## MgLiBi (space group F$\bar{4}$3m)
PBE results
remark: doubtful
average Fermi velocity: 6.590 10⁵ m/s

## Cd3ZnTe4 (space group Cm), +1.5% biaxial strain in the (001) plane
bond-order (force field) results
strain energy E$_{s}$: 2.896 meV/atom
average in-plane normal stress (+ tensile, − compressive): 0.949 GPa

## Sr₂SeSO₂ (space group Cc), (001) biaxial strain, ε = +2%
PBEsol results
remark: doubtful
orientationally averaged effective hole mass (harmonic average): 1.687 m_e

## NaIn (space group R$\bar{3}$m)
PBE results
volumetric mass density: 4.107 g/cm³
average nearest-neighbor distance ⟨d$_{NN}$⟩: 3.370 Å
unit-cell parameter a: 3.437 Å
unit-cell edge length c: 16.34 Å
shortest In nearest-neighbor distance: 3.370 Å
expt.: NaIn (B32, Fd-3m): density 4.7 g/cm³

## AsSbSeTe$_{2}$ (space group Imm2)
SCAN results
remark: doubtful: it includes the strain energy of another functional's geometry
heat of formation: 0.09 eV/atom

## disilicon dinitride oxide (Si$_{2}$N$_{2}$O) (space group Cmc2$_{1}$), biaxial ε$_{∥}$ = -1.2%, (010) plane
PET-OMAD-S+D3(BJ) (machine-learned potential) results
strain energy E$_{s}$: 3.026 meV/atom
average in-plane normal stress (+ tensile, − compressive): -3.505 GPa

## SnGa$_{2}$O$_{4}$ (space group Ama2)
PBEsol results
volume per atom: 14.8 Å³/atom

## B$_{6}$Sb$_{5}$N (space group P31m)
PBE results
volumetric mass density: 6.031 g/cm³
average nearest-neighbor distance ⟨d$_{NN}$⟩: 1.973 Å
unit-cell parameter a: 6.141 Å
unit-cell edge length c: 5.797 Å
average of the 4 shortest interatomic distances from the Sb site: 2.313 Å

## HfZr$_{2}$S$_{6}$, 2D sheet, uniaxially strained in-plane by +3%, normal to a shortest lattice vector
SevenNet-0 (machine-learned potential) results
strain energy E$_{s}$: 6.241 meV/atom
uniaxial stress (tension positive): 1.692 N/m

## In$_{2}$Fe$_{2}$CSe (space group P4mm), biaxial ε$_{∥}$ = -0.8%, (001) plane
PBEsol results
density of states within about 0.2 eV of the Fermi energy: 0.518 states/eV per atom
strain energy E$_{s}$: 1.630 meV/atom
average in-plane normal stress (+ tensile, − compressive): -1.768 GPa

## hcp iridium (space group P6$_{3}$/mmc), at 15 GPa
MEAM (force field) results
remark: without LO-TO splitting
highest optical phonon frequency at Γ: 297 1/cm

## EuRu$_{2}$GaAs (space group I4mm), biaxial ε$_{∥}$ = -0.75%, (001) plane
PBE results
magnetization M: 1.37 μ_B/atom

## LiRh (space group P-6m2)
PBEsol results
remark: without LO-TO splitting
highest optical phonon frequency at Γ: 434 1/cm

## Cd2Mg2S3Se (space group Pmm2)
LDA results
orientationally averaged effective hole mass (harmonic average): 0.451 m_e

## gallium antimonide (GaSb) (space group I$\bar{4}$m2), at 1 GPa
r2SCAN results
volume per atom: 23.0 Å³/atom

## BaSnO$_{2}$Se (space group P4/mmm), at the lattice parameters of BaSnO$_{2}$S
PBEsol results
remark: doubtful
density of states within about 0.2 eV of the Fermi energy: 0.097 states/eV per atom

## Mg10TlGa (space group C2), -3% biaxial strain in the (001) plane
PBE results
maximum first-shell bond length around gallium: 3.239 Å
(001) out-of-plane strain: 3.915 %

## GaAl2N3 (space group Cm), -0.5% biaxial strain in the (001) plane
PBE results
volume per atom: 10.9 Å³/atom

## LaBi$_{3}$O$_{8}$ (space group Cm)
PBEsol results
calculated band-gap energy: 0.79 eV

## Ga$_{2}$AlN$_{3}$ (space group P3m1)
GW (G₀W₀@PBEsol) results
calculated E$_{g}$^dir: 3.651 eV
expt.: Ga2AlN3 (alloy, P63mc): band gap 4.09 eV (film, photoluminescence peak)

## Nb$_{2}$Ti$_{3}$W$_{3}$N$_{8}$ (space group P3m1), biaxial ε$_{∥}$ = +3%, (0001) plane
r2SCAN results
density of states within about 0.4 eV of the Fermi energy: 0.340 states/eV per atom
strain energy E$_{s}$: 39.57 meV/atom
average in-plane normal stress (+ tensile, − compressive): 19.90 GPa

## HfV$_{5}$CN$_{5}$ (space group P3m1)
MACE-MPA-0 (machine-learned potential) results
heat of formation: -0.88 eV/atom

## Zr$_{3}$GeO$_{8}$ (space group I$\bar{4}$2m), uniaxially strained by -2% along [110]
PBE results
strain energy E$_{s}$: 3.816 meV/atom
uniaxial stress σ (positive in tension): -5.286 GPa

## Al$_{4}$PAs$_{3}$ (space group P$\bar{4}$3m), uniaxial strain ∥ [001]: +2%, transverse dimensions constant
GW (G₀W₀@PBE) results
calculated E$_{g}$^dir: 1.849 eV

## Cu$_{2}$Al$_{3}$ (space group P$\bar{3}$m1), biaxial ε$_{∥}$ = +1.6%, (0001) plane
EAM (force field) results
strain energy E$_{s}$: 3.233 meV/atom
average in-plane normal stress (+ tensile, − compressive): 1.993 GPa

## tungsten dioxide (WO$_{2}$) (space group P4$_{2}$/mnm), at the lattice parameters of SnO$_{2}$
PBE results
density of states within about 0.2 eV of the Fermi energy: 0.837 states/eV per atom

## Zr2PtNiSn2 (space group R3m)
GW (G₀W₀@PBEsol) results
calculated E$_{g}$^dir: 1.298 eV

## BaCoSO (space group Cmcm), uniaxially strained by +2.25% along [010]
LDA results
density of states within about 0.2 eV of the Fermi energy: 0.698 states/eV per atom
DOS spin polarization near E$_{F}$: -48.14 %
largest atomic spin magnetic moment: 2.015 Bohr magnetons
expt.: BaCoSO (Cmcm): ordered moment 2.75 μB (for Co, at 3.5 K, by neutron diffraction, on a powder)

## Al$_{2}$PBi (space group R$\bar{3}$m), biaxial ε$_{∥}$ = +1.2%, (0001) plane
PET-MAD-S 1.6 (machine-learned potential) results
strain energy E$_{s}$: 2.838 meV/atom
average in-plane normal stress (+ tensile, − compressive): 1.806 GPa

## Cu2InAlO4 (space group P-3m1)
SevenNet-l3i5+D3(BJ) (machine-learned potential) results
remark: without LO-TO splitting
highest optical phonon frequency at Γ: 763 1/cm

## rhombohedral indium oxide
LDA results
calculated E$_{g}$^dir: 1.123 eV
expt.: In2O3 (Ia-3): optical gap 3.75 eV (direct, undoped)

## GaBP2 (space group P-4m2)
PET-OMat-S (machine-learned potential) results
B$_{0}$: 110 GPa